{"formula": "L12 Fe3Pt", "sg": "Pm-3m, No. 221", "case": "+1.5% axial strain in the [110] direction", "xc": "PBEsol", "net moment [μB per atom]": 2.10, "measured": "unstrained Fe3Pt (Cu3Au (L1_2) type, ordered, Pm-3m): saturation moment per atom 2.2 μB (extrapolated to 0 K, magnetization)"}
{"formula": "MnFePtCo", "sg": "Imm2", "xc": "r²SCAN", "net moment [μB per atom]": 0.00}
{"formula": "AlCoPtTi", "sg": "F-43m, No. 216", "case": "+2.4% axial strain in the [001] direction", "xc": "OFR2", "net moment [μB per atom]": 0.49}
{"formula": "CoN5Zr4", "sg": "I4/m, No. 87", "case": "collinear AFM, moments changing sign from one (101) plane to the next", "xc": "r2SCAN+rVV10", "net moment [μB per atom]": 0.00}
{"formula": "Cu2GaMnSe4", "sg": "I-42m, No. 121", "xc": "v2-sregTM", "net moment [μB per atom]": 0.50}
{"formula": "CoIr2PdSi2", "sg": "P3m1, No. 156", "case": "lattice parameters set to Ir2CoNiSi2 values", "xc": "PBEsol", "net moment [μB per atom]": 0.03}
{"formula": "L12 Mn3Ge", "sg": "Pm-3m", "case": "+0.8% biaxial strain in the (111) plane", "xc": "r²SCAN", "net moment [μB per atom]": 2.36, "measured": "unstrained Mn3Ge (D0_22, I4/mmm): saturation moment per atom 0.23 μB (298 K, composition Mn3.4Ge)"}
{"formula": "MnPd6Ti", "sg": "P4/mmm, No. 123", "xc": "LDA", "net moment [μB per atom]": 0.52}
{"formula": "Ca2NiO4", "sg": "I4/mmm", "case": "spins alternating (110) planes", "xc": "r²SCAN", "net moment [μB per atom]": 0.00}
{"formula": "Co3Ni", "sg": "P4/nmm, No. 129", "xc": "MS2", "net moment [μB per atom]": 1.46}
{"formula": "CrAg3Te4", "sg": "P-43m", "xc": "HSE06", "net moment [μB per atom]": 0.13}
{"formula": "Al3GdPd2", "sg": "P6/mmm, No. 191", "xc": "r²SCAN", "net moment [μB per atom]": 1.20}
{"formula": "CrGaPt2", "sg": "P4/mmm, No. 123", "xc": "r²SCAN", "net moment [μB per atom]": 0.00}
{"formula": "GdTaO4", "sg": "I41/a", "xc": "r²SCAN", "net moment [μB per atom]": 1.17, "measured": "GdTaO4 (C2/c): saturation moment per atom 1.147 μB (powder, saturating magnetisation at 2 K and 9 T)"}
{"formula": "KFeHf2O6", "sg": "Amm2", "xc": "r2SCAN+rVV10", "remark": "not the ground state", "net moment [μB per atom]": 0.50}
{"formula": "MnO8Rh2Te", "sg": "P2/m, No. 10", "xc": "PBEsol", "net moment [μB per atom]": 0.18}